{"formula": "tungsten iron boride (W2FeB2)", "sg": "P4/mbm", "xc": "r2SCAN with spin-orbit coupling, self-consistent", "MCA constant K from self-consistent r2SCAN calculations [MJ/m³]": 1.15, "MAE per magnetic atom (r2SCAN, self-consistent) [meV]": 0.3775}
{"formula": "platinum lead selenide (Pt3Pb2Se2)", "sg": "R-3m", "xc": "r2SCAN+rVV10", "volumetric mass density [g cm⁻³]": 12.46, "ΔE vs. competing phases [meV/atom]": 65, "crystal binding energy relative to isolated atoms [eV per atom]": 4.61, "electronic density of states at the Fermi level N(EF) [per eV per atom]": 0.27}
{"formula": "orthorhombic tungsten monoboride", "xc": "r²SCAN", "B0 [GPa]": 361, "experiment": "WB (I41/amd): bulk modulus 381 GPa (powder, radial X-ray diffraction in a diamond anvil cell to 36 GPa)"}
{"formula": "Ti5Ga3O", "sg": "P63/mcm", "xc": "r²SCAN", "volume [Å^3/atom]": 14.4}
{"formula": "magnesium ruthenium oxide (Mg2RuO4)", "sg": "P4122", "xc": "r2SCAN+DMFT at 600 K", "magnetic-ion share of the DOS at whichever edge of that gap has the smaller share [%]": 0.00}
{"formula": "intermetallic MgCoZn", "sg": "Imma", "case": "double counting: fixed, bands: pbesol, kelvin: 600", "xc": "PBEsol+DMFT at 600 K with a fixed double counting, paramagnetic", "energy gap from paramagnetic DMFT [eV]": 0.0, "mass enhancement m*/m from DFT+DMFT": 2.13, "Sommerfeld constant per formula unit calculated within DMFT [mJ/(mol K²)]": 29.9, "largest persistent on-site moment along one axis in the paramagnetic DMFT solution [μB]": 0.61, "largest equal-time local moment along one axis in DMFT [μB]": 1.43}
{"formula": "rock-salt yttrium nitride", "sg": "Fm-3m", "xc": "HSE06", "calculated band gap [eV]": 1.10, "experiment": "band gap 1.5 eV"}
{"formula": "lithium calcium germanate", "sg": "I-42m", "case": "(001) surface plane", "xc": "r²SCAN", "remark": "may be polar", "surface energy [J/m^2]": 2.12}
{"formula": "zirconium titanium carbide (ZrTi2C2)", "sg": "R-3m", "xc": "r²SCAN", "E_f [eV per atom]": -0.80}
{"formula": "copper gold fluoride (CuAuF5)", "sg": "P-1", "xc": "r2SCAN+U", "volumetric mass density [g cm⁻³]": 6.16, "ΔE vs. competing phases [meV/atom]": 2}
{"formula": "intermetallic Co5Al6", "sg": "P-3m1", "xc": "r²SCAN", "net spin moment [μB per atom]": 0.00}
{"formula": "rock-salt CaO", "sg": "Fm-3m", "xc": "AFQMC on cohesion (against r2SCAN)", "AFQMC correction to E_coh [eV per atom]": -0.16}
{"formula": "CaIF", "sg": "P4/nmm", "xc": "r²SCAN", "volume [Å^3/atom]": 24.9}
{"formula": "vanadium nitride (V3N2)", "sg": "Pmn21", "case": "(110) surface plane", "xc": "r²SCAN", "surface energy [J/m^2]": 2.46}
{"formula": "Mg4Te3Se", "sg": "Pm-3m", "xc": "the RPA on formation and cohesion (on r2SCAN's orbitals)", "RPA cohesive energy [eV per atom]": 2.94, "formation energy E_f at the RPA level [eV per atom]": -1.13}
{"formula": "TlGeS2", "sg": "Pnma", "case": "(001) surface", "xc": "r2SCAN+rVV10", "surface energy [J/m^2]": 0.20}
{"formula": "lithium vanadium fluoride (Li2VF6)", "sg": "P42/mnm", "xc": "r2SCAN+U", "energy gain of the most stable altermagnetic configuration over the lowest non-altermagnetic one [meV per magnetic atom]": 0.0}
{"formula": "Sc6MnAs2", "sg": "P-62m", "xc": "r²SCAN", "volume [Å^3/atom]": 20.5}
{"formula": "yttrium manganese sulfide (Y2MnS4)", "sg": "Cmc21", "xc": "HSE06", "calculated band gap [eV]": 2.07}
{"formula": "CuPt-ordered GaAlAs2", "sg": "R3m", "xc": "the RPA on the bulk modulus (on r2SCAN's orbitals)", "bulk modulus in the random-phase approximation [GPa]": 73.7}
{"formula": "copper magnesium tin telluride (Cu2MgSnTe4)", "sg": "I-42m", "xc": "PBEsol", "net spin moment [μB per atom]": 0.00}
{"formula": "intermetallic FeBe3", "sg": "Pm-3m", "xc": "OFR2", "remark": "the magnetic order is undecided", "net spin moment [μB per atom]": 0.41}
{"formula": "Ba3(BO3)P", "sg": "P63/mmc", "xc": "r²SCAN", "net spin moment [μB per atom]": 0.00}
{"formula": "barium manganese oxide (Ba8Mn8O23)", "sg": "Amm2", "xc": "r2SCAN+U", "volumetric mass density [g cm⁻³]": 5.91, "ΔE vs. competing phases [meV/atom]": -4}
{"formula": "intermetallic W2Cr", "sg": "Cmcm", "xc": "r²SCAN", "modulus of rigidity [GPa]": 146, "elastic modulus (E) [GPa]": 377}
{"formula": "YMnAl", "sg": "Imma", "case": "(031) surface", "xc": "r²SCAN", "electron work function [eV]": 3.49}
{"formula": "cesium strontium hydride (CsSrH3)", "sg": "Pm-3m", "xc": "HSE06", "calculated direct band gap [eV]": 3.85}
{"formula": "scandium aluminum telluride (ScAlTe3)", "sg": "Ama2", "xc": "r2SCAN+rVV10", "O2 uptake by weight in the first reaction step [%]": 2.1}
{"formula": "ScPtBi", "sg": "F-43m", "xc": "the relaxation of a second structure type (r2SCAN)", "change in DFT band gap on transformation to the PbFCl-type structure [eV]": 0.00, "change in volume ΔV/V0 upon adopting the PbFCl prototype structure [%]": -1.9}
{"formula": "reidite (zirconium silicate)", "xc": "diffusion Monte Carlo on cohesion (with LDA's fixed nodes)", "DMC cohesive energy [eV per atom]": 7.09}
{"formula": "magnesium gallium tin nitride (MgGa2SnN4)", "sg": "I-42m", "xc": "the RPA on formation and cohesion (on r2SCAN's orbitals)", "remark": "from white Sn", "formation energy E_f at the RPA level [eV per atom]": -0.527}
{"formula": "titanium manganese boride (TiMn2B4)", "sg": "Immm", "xc": "r²SCAN", "modulus of rigidity [GPa]": 220, "elastic modulus (E) [GPa]": 506}